Crystal & Space group & Method & Result & experimental value \\
\hline
tetragonal Ge2H6IrMg6 & I4/mmm, tetragonal & r²SCAN & E_f -0.32 eV/atom & - \\
tetragonal CeN2Sb2Th & P4mm, tetragonal & r²SCAN & mass density 7.74 g/cm³; E_hull (compound itself excluded from the hull) -5 meV/atom; cohesive energy 5.47 eV/atom; density of states at the Fermi energy 0.26 per eV per atom & - \\
CuZnSn3P5 & C2 & HSE06 & theoretical band gap 0.99 eV & - \\
tetragonal Be4Ca3Si4 & I4/mmm, tetragonal & r²SCAN & net magnetic moment μ 0.00 μ_B/atom & - \\
monoclinic calcium chlorite & C2, monoclinic & r²SCAN & mean atomic volume 18.5 Å³/atom & Ca(ClO2)2 (Ccce): volume 14.84 Å³/atom (293 K, diffraction) \\
cubic dysprosium dititanate & Fd-3m, cubic & r²SCAN & high-frequency relative permittivity 5.42; wavenumber of the softest optical phonon 18 1/cm; frequency of the highest optical mode at the Γ point (LO–TO splitting included) 786 1/cm; maximum refractive index n over all polarization directions 2.33; maximum principal value of the titanium Born effective charge tensor 6.60 e & electronic permittivity 5 (parameter of oscillator fit to infrared reflectivity) \\
rhombohedral ClRb4 & R-3m, rhombohedral & rev-vdW-DF2 & mean atomic volume 64.8 Å³/atom & - \\
NaPd3H2 & I4/mmm & r²SCAN & E_f -0.16 eV/atom & - \\
tetragonal AsCuGeHf & P4/nmm, tetragonal & r2SCAN+rVV10 & net magnetic moment μ 0.00 μ_B/atom & - \\
Na5Pt6Ge6 & Im-3m & r²SCAN & E_f -0.44 eV/atom & - \\
orthorhombic B7F6Y6 & Amm2, orthorhombic & r2SCAN+rVV10 & ratio of the second-largest to the largest principal plasma energy 0.51 & - \\
cubic BeI4Na2 & Fd-3m, cubic & HSE06 & theoretical band gap 3.99 eV & - \\